AgPt2Se3 (space group P-3m1, no. 164)
functional: hybrid DFT (HSE06)
computed widest gap near the Fermi level: 0.615 eV
computed gap between filled and empty levels: 0.615 eV

Al2CuLiSe4 (space group I-4, no. 82), neutral aluminum-on-copper antisite defect, 64-atom simulation cell
functional: hybrid DFT (HSE06)
computed widest gap near the Fermi level: 1.765 eV
computed gap between filled and empty levels: 1.114 eV

Al2Ga2PAs3 (space group Amm2, no. 38)
functional: hybrid DFT (HSE06)
computed widest gap near the Fermi level: 1.965 eV
computed gap between filled and empty levels: 1.965 eV

InScLa2O6 (space group P21/c, no. 14)
functional: evGW0@r2SCAN
computed widest gap near the Fermi level: 5.638 eV
computed gap between filled and empty levels: 5.638 eV

Zn4Cd3O7 (space group R3m, no. 160), neutral zinc-on-cadmium antisite defect (site 1 of 3), 42-atom simulation cell
functional: hybrid DFT (HSE06)
computed widest gap near the Fermi level: 1.447 eV
computed gap between filled and empty levels: 1.447 eV

Zn6SSe5 (space group Pmm2, no. 25), neutral oxygen interstitial defect, 24-atom simulation cell
functional: DFT (PBEsol)
computed widest gap near the Fermi level: 1.249 eV
computed gap between filled and empty levels: 1.249 eV

Pt2Sn2S7Se (space group Pm, no. 6)
functional: B1WC
computed widest gap near the Fermi level: 1.770 eV
computed gap between filled and empty levels: 1.770 eV

ZrCaGeO5 (space group P-1, no. 2)
functional: r2SCAN+D3(BJ)-ATM
computed widest gap near the Fermi level: 4.553 eV
computed gap between filled and empty levels: 4.553 eV

Zn4SSe3 (space group P-4m2, no. 115), arsenic replacing selenium (site 2 of 2), 1 out of 12
functional: RS-DDH
computed widest gap near the Fermi level: 1.647 eV
computed gap between filled and empty levels: 0.000 eV
largest spin moment on one atom: 0.293 μB

layered perovskite potassium tetrafluorozincate, oxygen replacing fluorine (6-fold site), 1 out of 20
functional: hybrid DFT (HSE06)
computed widest gap near the Fermi level: 3.221 eV
computed gap between filled and empty levels: 3.221 eV
net spin moment of the cell: 1 μB
largest spin moment on one atom: 0.854 μB

Rb3LaCl6 (space group R-3), S substituting for Cl, 1 in 18
functional: HISS
remark: doubtful
computed widest gap near the Fermi level: 2.769 eV

Bi2AsS2 (space group C2/m, no. 12)
functional: r2SCAN+D3(BJ)
computed widest gap near the Fermi level: 0.468 eV
computed gap between filled and empty levels: 0.468 eV

BiCd2YO6 (space group R3, no. 146)
functional: MS1
remark: doubtful: the result may have an error that comes from the set-up or the analysis
computed widest gap near the Fermi level: 1.699 eV

AlInSc2N4 (space group Cmmm, no. 65), zinc replacing aluminum, 1 out of 6
functional: optB86b-vdW
computed widest gap near the Fermi level: 0.977 eV
computed gap between filled and empty levels: 0.000 eV

AsOF (space group P21/c, no. 14)
functional: HSE06+D3(BJ)
computed widest gap near the Fermi level: 5.354 eV
computed gap between filled and empty levels: 5.354 eV

BaSe2S (space group P-421m, no. 113), potassium replacing barium, 1 out of 8
functional: hybrid DFT (HSE06)
computed widest gap near the Fermi level: 1.957 eV
computed gap between filled and empty levels: 0.000 eV

Mg3SSe2 (space group Cc), Cl substituting for S, 1 in 6
functional: hybrid DFT (HSE06)
computed widest gap near the Fermi level: 3.644 eV
computed gap between filled and empty levels: 0.000 eV

sodium orthothioborate (space group C2/c, no. 15), neutral fluorine interstitial defect, 28-atom simulation cell
functional: DFT (r2SCAN)
computed widest gap near the Fermi level: 2.929 eV
computed gap between filled and empty levels: 0.000 eV

US2O9 (space group P-1, no. 2), neutral missing oxygen atom (site 4 of 9), 24-atom simulation cell
functional: PBEsol+SOC
computed widest gap near the Fermi level: 1.850 eV
computed gap between filled and empty levels: 1.850 eV

Al3InP2As2 (space group P3m1, no. 156)
functional: DFT (PBEsol)
computed widest gap near the Fermi level: 1.444 eV
computed gap between filled and empty levels: 1.444 eV

Zn3CdO4 (space group P21, no. 4), neutral missing oxygen atom (site 3 of 4), 32-atom simulation cell
functional: DFT (PBEsol)
computed widest gap near the Fermi level: 1.479 eV
computed gap between filled and empty levels: 1.479 eV
experiment: Zn3CdO4 (alloy, P63mc): band gap 2.46 eV (film, near-band-edge luminescence)

AgAlO2 (space group Pna21), In substituting for Ag, 1 in 8
functional: DFT (r2SCAN)
computed widest gap near the Fermi level: 1.183 eV
computed gap between filled and empty levels: 1.183 eV
experiment: undoped AgAlO2 (orthorhombic β, Pna21): band gap 2.95 eV

LiC2HO2 (space group P-1, no. 2)
functional: r2SCAN+D3(BJ)
computed widest gap near the Fermi level: 3.636 eV
computed gap between filled and empty levels: 3.636 eV

Cu2GeSeTe2 (space group Cm)
functional: hybrid DFT (HSE06)
computed widest gap near the Fermi level: 0.634 eV
computed gap between filled and empty levels: 0.634 eV